Calculated properties

[DFT-PBEsol] Mg₂ZrO₄ (space group #55): volume = 11.4 Å³/atom
[DFT-HSE06] BeHg2ZnTe4 (space group R3m): volume = 30.4 Å³/atom
[DFT-r2SCAN] ordered Ba₀.₅Ca₀.₅AuAs₀.₇₅P₀.₂₅ (space group #8): volume = 24.4 Å³/atom
[TM] PdCd (space group #221): volume = 16.7 Å³/atom [experiment: PdCd (P4/mmm): volume = 16.64 Å³/atom (diffraction)]